Computed values

DFT-LDA run on Si2CGe(11-20) in No. 156, 5.2 Å film finished: D(E) averaged from about 0.2 eV below to about 0.2 eV above EF = 0.252 states/eV per atom
DFT (PBEsol) run on GaInSb2(010) in No. 8, 14.1 Å film finished: surface formation energy = 0.4 J/m²
SCAN run on Ga2TeSe in P3m1, neutral Te vacancy (site 2 of 2), 32-atom cell finished: computed E_LUMO − E_HOMO = 0.027 eV
DFT (PBEsol) run on boron nitride (BN) in No. 187, 2D sheet, 4 layers finished: computed min. direct gap = 4.360 eV [measured: BN (hexagonal (h-BN), P63/mmc): smallest direct gap 6.4 eV (film, 300 K, photocurrent spectroscopy)]
DFT (PBE) run on β-brass (ZnCu) finished: D(E) averaged from about 0.4 eV below to about 0.4 eV above EF = 0.254 states/eV per atom
DFT (PBEsol) run on LiC6 in P6/mmm, (10-10) surface, 7.5 Å film finished: work function Φ = 5.6 eV
r2SCAN+D3(BJ) run on ZrHf3S5Se3 in No. 8, vanadium replacing Hf (next to 4 S and 2 Se), 1 in 6 finished: substitution energy = 2.9 eV
HSE06 hybrid DFT run on Ga6Te3SeS2, neutral S vacancy in a sheet, 36-atom cell finished: computed largest energy gap near the Fermi level = 1.123 eV, computed E_LUMO − E_HOMO = 1.123 eV
MACE-MPA-0 (machine-learned potential) run on Al2Ga3InAs2Sb4 in No. 8 finished: enthalpy of formation = -0.2 eV/atom
SevenNet-0 (machine-learned potential) run on STO (SrTiO3) in No. 194, neutral Ti vacancy (site 1 of 2), 30-atom cell, from the pure elements finished: ΔEf = 13.2 eV
DFT-LDA run on GaSbTe3 in No. 160, 2D sheet, 3 layers (remark: doubtful) finished: work function Φ = 4.8 eV
r2SCAN+D3(BJ) run on TaScS6 in No. 6 finished: length of lattice vector a = 5.059 Å, unit-cell parameter b = 3.450 Å, c lattice constant = 8.975 Å
PBE+D3(BJ) run on niobium diselenide (NbSe2) in No. 194, 2D sheet, 3 layers finished: work function Φ = 5.6 eV [measured: NbSe2 (P63/mmc): work function 5.9 eV]
DFT (PBE) run on InBi in P4/nmm finished: mean carrier speed at the Fermi energy = 6.464 10⁵ m/s
revPBE run on PtTaS3Se, 2D sheet finished: computed band gap Eg = 0.0 eV
DFT (PBE) run on manganese telluride (MnTe) in No. 194 (remark: not the ground state) finished: atomic volume = 22 A^3/atom [measured: volume 25.20 Å³/atom (diffraction)]